orthorhombic MoSe₆Te₂W₃ (Pmm2) (under uniaxial strain of +1% in the [001] direction) was studied in PBE+D3(BJ), where its average volume per atom equals 21.1 Å³ per atom.

Within PET-OMat-S (machine-learned potential), tetragonal CoNi₃ (P4/mmm) (remark: without LO-TO splitting) is found to have an ω_max(Γ) of 250 cm-1.

Within DFT (PBE), Ca2CuNiO6 (P4/mmm) (remark: doubtful: it includes the strain energy of another functional's geometry) is found to have an E_f of -1.32 eV/atom.

cubic LaAlO3 (Pm-3m) (+1.6% biaxial strain in the (001) plane) was studied in DFT (PBE), where its average volume per atom equals 11.3 Å³ per atom. When unstrained LaAlO3 (Pm-3m) is measured, the volume is 11.08 Å³/atom (diffraction).

Within DFT (PBEsol), AuCu2Sn (P-6m2) is found to have an average volume per atom of 17.3 Å³ per atom.

TaTi2PtSi4 (Pmmm) was studied in PET-OMat-S (machine-learned potential), where its lowest optical phonon frequency at Γ (imaginary shown as negative) equals -120.7 cm-1.

Within DFT (PBEsol), an ultrathin sheet of CaCl₄Cu is found to have a vacuum work function of 6.69 eV.

monoclinic HfNiSi₄Ti₂ (Pm) was studied in DFT (PBEsol), where its E_f equals -0.63 eV/atom.

BaCuSnSe4 (I4mm) was studied in revPBE, where its average volume per atom equals 30.4 Å³ per atom.

CuAu-ordered GaInSb₂ (P4̄m2) was studied in rSCAN, where its lowest optical phonon frequency at Γ (imaginary shown as negative) equals 51.82 cm-1.

trigonal Al₃AsP₂ (P3m1) was studied in MACE-MPA-0+D3(BJ) (machine-learned potential), where its E_f equals -0.53 eV/atom.

rhombohedral Tl₃AsSe₃ (thallium arsenic selenide) (R3m) was studied in DFT (r2SCAN) (remark: doubtful), where its largest Tl–ligand distance in the first coordination shell equals 4.021 Å.

Within DFT (PBE), LaYAl2O6 (P4/mmm) (remark: doubtful: it includes the strain energy of another functional's geometry) is found to have an E_f of -3.18 eV/atom.

ZrMoO5 (Pm) (+1% biaxial strain in the (010) plane, other dimensions held) was studied in revPBE, where its hole eff. mass (directional harmonic avg.) equals 1.970 m_e, its elastic strain energy equals 2.319 meV atom⁻¹ and its average in-plane stress (tensile positive) equals 2.505 GPa.

Within DFT (PBE), cubic BeCo (Pm3̄m) is found to have an average volume per atom of 8.7 Å³ per atom. When it is measured, the volume is 8.85 Å³/atom (diffraction).

Within DFT (PBEsol), TiCu (P63/mmc) is found to have an E_f of 0.09 eV/atom. Experimentally, TiCu (P4/nmm) has a formation enthalpy of -19.2 kJ/mol, or -0.0995 eV/atom (powder, high-temperature calorimetry).